Mo3SeS3 [R-3] by a Pourbaix diagram (r2SCAN+rVV10, with tabulated energies of ions and oxides) -> share of its atoms other than O and H that dissolve or leave as gas at pH 0 and 0 V 14 %, volume of the solids with oxygen that it turns into at pH 0 and 0 V, over its own 0.0, driving force to decompose in water at pH 0 and 0 V 0.27 eV per atom
InMo3Se3 [P63/m] by a Pourbaix diagram (r2SCAN, with tabulated energies of ions and oxides) -> share of its atoms other than O and H that dissolve or leave as gas at pH 0 and 0 V 36 %, volume of the solids with oxygen that it turns into at pH 0 and 0 V, over its own 0.0, driving force to decompose in water at pH 0 and 0 V 0.54 eV per atom
TlMo3S3 [P63/m] by a Pourbaix diagram (r2SCAN, with tabulated energies of ions and oxides) -> share of its atoms other than O and H that dissolve or leave as gas at pH 0 and 0 V 36 %, volume of the solids with oxygen that it turns into at pH 0 and 0 V, over its own 0.0, driving force to decompose in water at pH 0 and 0 V 0.41 eV per atom